First-principles data

HSEsol run on tetragonal AgHg2AlTe4 (space group #121), pressurized to 1.5 GPa finished: theoretical electronic band gap = 1.06 eV
DFT-r2SCAN run on orthorhombic WB2 (space group #59) finished: theoretical electronic band gap = 0.00 eV [measured: WB2 (P63/mmc): band gap 0 eV (metallic, no gap)]
WC+SOC run on hexagonal ZrP2 (space group #191) finished: theoretical electronic band gap = 0.00 eV
DFT-PBEsol run on trigonal SrCaLi2Sn2 (space group #164) finished: theoretical electronic band gap = 0.00 eV
DFT-r2SCAN run on Cd4SSeTe2 (space group I-42m) finished: theoretical electronic band gap = 0.94 eV
optB86b-vdW run on La4AlPt3Ge4 (space group C2) finished: theoretical electronic band gap = 0.00 eV
HSEsol run on orthorhombic NaMgLa2 (space group #25) finished: theoretical electronic band gap = 0.00 eV
rev-vdW-DF2 run on hexagonal HfZrVN3 (space group #187) finished: theoretical electronic band gap = 0.00 eV
PBEsol+U run on LiSr2CuO4 (space group P4/mmm) finished: theoretical electronic band gap = 0.17 eV
DFT-HSE06 run on rhombohedral Lu6CoO12 (space group #148) (remark: doubtful: the run may have ended in a false, metastable or unconverged electronic or spin state) finished: theoretical electronic band gap = 0.00 eV
DFT-PBEsol run on Al6P2AsSb3 (space group P3m1), -1.5% biaxial strain in the (11-20) plane (remark: doubtful: the gap is so narrow that the bands may be crossed or inverted) finished: theoretical electronic band gap = 0.07 eV
WC run on tetragonal Be2SnGeP4 (space group #82), (001) in-plane biaxial strain of -1.5% finished: theoretical electronic band gap = 0.75 eV
r2SCAN+D4 run on MgZnSe2 (space group P-4m2), +1.5% shear strain between [100] and [001] finished: theoretical electronic band gap = 2.40 eV
DFT (LDA) run on triclinic CsRbSb2STe3 (space group #1) finished: theoretical electronic band gap = 1.12 eV
DFT-HSE06 run on Mg2LaSi2 (space group P4/mmm) finished: theoretical electronic band gap = 0.00 eV
DFT-r2SCAN run on tetragonal Cs2KZrOH5 (space group #107), +1% strain applied along the [100] axis finished: theoretical electronic band gap = 2.27 eV
v2-sregTM run on tetragonal MnPt8 (space group #139), sheared by +6.75% between the [100] and [001] axes finished: theoretical electronic band gap = 0.00 eV
DFT-HSE06 run on hcp Hf, (10-10) in-plane biaxial strain of -1% finished: theoretical electronic band gap = 0.00 eV [measured: unstrained Hf (hcp, P63/mmc): band gap 0 eV (a metal, no gap)]
DFT-HSE06 run on orthorhombic Cu2Al (space group #63) finished: theoretical electronic band gap = 0.00 eV
DFT-PBEsol run on cubic LaAlF6 (space group #225) (remark: doubtful: two programs disagree under PBEsol) finished: theoretical electronic band gap = 6.75 eV
GW (G₀W₀@PBE) run on cubic WAl (space group #221) finished: theoretical electronic band gap = 0.00 eV
DFT-HSE06 run on orthorhombic Al2NP (space group #26) finished: theoretical electronic band gap = 1.45 eV
SCAN run on BeAg2GeTe3Se (space group P1), +3% biaxial strain in the (001) plane, other dimensions held finished: theoretical electronic band gap = 0.58 eV
DFT-HSE06 run on monoclinic BAl2N3 (space group #9), (100) in-plane biaxial strain of +1% finished: theoretical electronic band gap = 4.18 eV